First-principles data

Task: estimate the anisotropic Eliashberg theory in PBEsol result for L12-ordered Au3Ag.
Answer: critical temperature within the anisotropic Migdal–Eliashberg formalism 0.0 K

Experiment gives VBiO4 (monoclinic fergusonite-type (scheelite-derived), C2/c) a highest zone-centre phonon of 830 cm⁻¹ (single crystal, 300 K, Raman spectroscopy).
Task: estimate the DFT-r2SCAN result for tetragonal scheelite VBiO4 [No. 88].
Answer: frequency of the highest optical mode at q = 0 neglecting LO–TO splitting 825 1/cm, position of the strongest Raman peak between 700 and 1400 cm⁻¹ 825 1/cm, absolute Raman efficiency of the dominant line in the 700–1400 cm⁻¹ window 2615.8 10⁻⁹ per cm and steradian, combined scattering efficiency of all Raman peaks from 700 to 1400 cm⁻¹ (longitudinal optical phonons omitted) 3038.1 10⁻⁹ per cm and steradian and integrated intensity of the strongest Raman peak between 700 and 1400 cm⁻¹ relative to the whole spectrum 43 %

Task: estimate the DFT-r2SCAN result for V12Sr19O49 [No. 143] (spin-unpolarized).
Answer: mass per unit volume 3.86 g/cm^3 and cohesive energy Ec 5.94 eV/atom

Task: estimate the strained cells' stresses (r²SCAN+rVV10) result for MoSeS [No. 186] (temperature: 300, bands: hse06, carriers: holes, doping: 19).
Answer: longitudinal elastic stiffness given to AMSET 93 GPa

Task: estimate the DFT-r2SCAN result for ZnBe2Ni [No. 225].
Answer: E_form -0.19 eV/atom

Q: What does an independent-particle absorption spectrum (r²SCAN, shifted to HSE06's gap) give for Li2TiTe3 [C2/m] (gap: HSE06, wavelength: 589, thickness: 500)?
A: The calculated absorption onset relative to the band gap is 0.22 eV, the difference in optical absorption threshold between polarizations is 0.19 eV, the absorption coefficient at 589 nm is 28.84 per μm, the theoretical maximum solar cell efficiency for a film 500 nm thick is 16.5 %, the index of refraction n for 589 nm light is 3.15 and the birefringence (λ = 589 nm) is 0.371.

Task: estimate the DFT-PBE result for Zr3Al2C4 [R-3m] (wavelength: 633, thickness: 10).
Answer: smallest principal value of ħω_p 1.94 eV, R(633 nm) 40 %, Q_LSP (−ε′/ε″) at 633 nm 0.07, lightness index L* 62, CIE a* 11 and CIELAB yellow-blue coordinate b* -2

Q: What does r²SCAN+rVV10 give for In4CdSb4S [No. 160]?
A: The total magnetic moment per atom is 0.00 μB per atom.